Task: estimate the MACE-MPA-0 (machine-learned potential) result for PtRhCo₂ (P2/m).
Answer: volume per atom 13.7 Å³/atom

Q: What does DFT-PBE give for PtPdGe₂ (P2₁/m)?
A: The DOS within ~0.2 eV of EF is 0.260 states/eV per atom.

Q: What does DFT-PBEsol give for ScHf₄N₅ (I4/m) (-3% strain applied along the [110] axis)?
A: The volume per atom is 11.1 Å³/atom.

Task: estimate the DFT-PBEsol result for Fe2SSe (P21/m) (-1% uniaxial strain along [100]) (remark: doubtful).
Answer: DOS within ~0.2 eV of EF 0.421 states/eV per atom

Task: estimate the MACE-MPA-0 (machine-learned potential) result for L12 TiPd₃ (Pm-3m) (in the TiZn₃ lattice) (remark: without LO-TO splitting).
Answer: ω_max(Γ) 214 cm-1

Task: estimate the DFT (LDA) result for PtCu2 (I4/mmm).
Answer: DOS within ~0.2 eV of EF 0.389 states/eV per atom and average band velocity magnitude at EF 7.608 10⁵ m/s

Task: estimate the DFT-PBEsol result for ordered Ta₀.₅Nb₀.₅P (Pmm2) (-1% strain applied along the [010] axis).
Answer: longest Nb bond length in the first coordination shell 2.518 Å and mean lateral strain ε_lat 0.334 %

Q: What does DFT-PBEsol give for B₃N₂P (Cm)?
A: The volume per atom is 7.6 Å³/atom.

Q: What does DFT-PBE give for ordered Ta₀.₅Nb₀.₅N (P-6m2) (25% unlike-species pairs, P-6m2 ordering)?
A: The volume per atom is 10.7 Å³/atom.

Task: estimate the HSE06@PBE result for ordered GaAs₀.₂₅P₀.₇₅ (P-43m) (-1.2% strain applied along the [110] axis).
Answer: computed minimum direct energy gap 1.862 eV

Q: What does DFT-PBE give for CaFCl (P4/nmm)?
A: The volume per atom is 17.6 Å³/atom.
Experimentally, it has a volume of 17.23 Å³/atom (diffraction).

Task: estimate the LDA+U result for Cd₂MnS₃ (Imm2).
Answer: net spin moment 0.83 μB per atom

Q: What does rev-vdW-DF2 give for SrPd2P2 (I4/mmm)?
A: The DOS within ~0.2 eV of EF is 0.383 states/eV per atom.

Q: What does DFT-PBE give for GeSiN₂O (Cm) ((001) in-plane biaxial strain of +1.5%)?
A: The longest Si bond length in the first coordination shell is 1.772 Å and the perpendicular strain ε⊥ along the (001) normal is -0.426 %.

Q: What does DFT-PBEsol give for InGa₂P₃ (P3m1)?
A: The enthalpy of formation is -0.31 eV/atom.

Task: estimate the DFT-r2SCAN result for HfTa2NbO8 (Imm2) (+1.6% biaxial strain in the (100) plane).
Answer: cell parameter a 6.742 Å, cell length b 7.050 Å, lattice parameter c 6.186 Å, density 8.599 g/cm^3, nearest-neighbor distance averaged over all atoms 2.028 Å and d_min(Nb–first shell) 2.018 Å